DFT results

Calculations on rhombohedral Pr2Th3 (R-3m, #166) with rev-vdW-DF2 yield a ΔHf of 0.02 eV per atom. Calculations on a (031)-oriented surface of orthorhombic Mg2Pd6P (Immm, #71) with r2SCAN yield a surface energy per unit area of 1.37 J m⁻². Calculations on trigonal LiMgAlH6 (P321, #150) with r2SCAN+rVV10 yield a shear elastic modulus of 35 GPa and a Young modulus of 85 GPa. Calculations on a (111)-oriented surface of monoclinic SrLaMgTaO6 (P2_1, #4) with r2SCAN yield a surface energy per unit area of 1.38 J m⁻². Calculations on benitoite-type BaSi4O9 with HSE06 yield a calculated smallest direct band-gap energy Eg,dir of 6.40 eV. With r2SCAN+rVV10, we obtain for hexagonal Nd2RuAl3 (P6_3/mmc, #194) a shear elastic modulus of 57 GPa and a Young modulus of 142 GPa. With r2SCAN, with PBEsol+U's ε∞, we obtain for tetragonal MgMnTe2 (I-42d, #122) a highest zone-centre phonon wavenumber with the longitudinal-optical (LO) correction of 269 cm⁻¹ and a birefringence Δn at zero frequency of 0. Calculations on orthorhombic BiMg2O2(PO4) (Pnma, #62) with r2SCAN yield a volume of 12.3 Å^3/atom. In the lab, it shows a volume of 12.25 Å³/atom (diffraction). With r2SCAN, we obtain for tetragonal Li2MnSiS4 (I-4, #82) a volume of 20.0 Å^3/atom. Calculations on cubic Li6ZnCl8 (Fm-3m, #225) with HSE06 yield a net spin moment of 0.00 Bohr magnetons per atom. With r2SCAN, we obtain for cubic GdPd3 (Pm-3m, #221) a ρ of 11.36 g/cm³, an energy relative to competing phases of -157 meV atom⁻¹, an atomization energy per atom of 4.93 eV per atom and a total density of states (TDOS) at EF of 0.27 per eV per atom. Calculations on a (100)-oriented surface of garnet-type Sr3Y2Ge3O12 with r2SCAN yield a surface energy per unit area of 1.52 J m⁻². With ensemble Monte Carlo (on r2SCAN's valleys corrected by HSE06), we obtain for monoclinic Cu2MgIn2S5 (Cm, #8) an electron velocity roll-off from the peak field Ep to 2E_p of 24 %, an electron vd,max of 1.75 10⁷ cm/s, an E-field to attain 90% of max. electron velocity of 29 kV/cm, an electron mobility parallel to the electric field (Monte Carlo) of 920 cm2/V·s, an electron peak-velocity field of 41 kV/cm and an average carrier energy for electrons under a 100 kV/cm applied field of 0.656 eV. With r2SCAN+U, with HSE06's ε∞, we obtain for triclinic AgFeV2O7 (P-1, #2) a static dielectric constant of 14.8. With r2SCAN+rVV10, harmonic, we obtain for Y2Sn3Sb (Amm2) (element: Sn) a r2SCAN+vdW rms vibrational amplitude of Sn per Cartesian direction at 298 K of 0.0964 Å. With r2SCAN, we obtain for the (10-10) surface of Ti4AlC3 (P63/mmc) a surface energy per unit area of 2.15 J m⁻². With r2SCAN, we obtain for a (10-2)-oriented surface of monoclinic Zr4N (P2/m, #10) a work function φ of 3.81 eV. With r2SCAN, we obtain for AgMgGaSe3 (Cm) a net spin moment of 0.00 Bohr magnetons per atom. With r2SCAN's bands fitted to HSE06's (with spin-orbit coupling), we obtain for tetragonal calcium tungsten oxide (I4_1/a, #88) a band gap used in the calculation (HSE06 with spin-orbit coupling) of 5.65 eV. Calculations on a (001)-oriented surface of tetragonal MoGeSi (P4/nmm, #129) with r2SCAN yield a surface energy per unit area of 1.38 J m⁻². Calculations on rhombohedral Y6C3Te2 (R-3m, #166) with r2SCAN (remark: the magnetic order is undecided) yield a maximum local magnetic moment of 0.02 μ_B, a magnetization of 0.02 T and an abs((N_↑ − N_↓)/(N_↑ + N_↓)) at EF of 10 %. Calculations on monoclinic Cu2Al2SeS3 (C2, #5) with r2SCANh, of the electrons alone, at long wavelengths yield a refractive index anisotropy (Δn) of 0.027 and a RI of 2.405. Calculations on orthorhombic CuMg2GaS4 (Pmn2_1, #31) (temperature: 300) with r2SCAN yield a lattice thermal conductivity along the most conductive direction at 300 K (BTE, r2SCAN) of 5.85 W/(m·K), a κL (avg., isotopically pure, 300 K, r2SCAN-BTE) of 5.46 W/(m·K), a r2SCAN BTE 4ph share of heat-carrying phonon scattering at T = 300 K of 12.0 %, a κ-weighted median phonon MFP (r2SCAN, BTE, 300 K) of 111.6 nm, a κL along a at 300 K (BTE, r2SCAN) of 5.57 W/(m·K) and a b-axis lattice thermal conductivity at 300 K from the Boltzmann transport equation with r2SCAN of 4.82 W/(m·K). Calculations on double perovskite Ba2YIrO6 with r2SCAN yield a ΔHf of -2.63 eV per atom.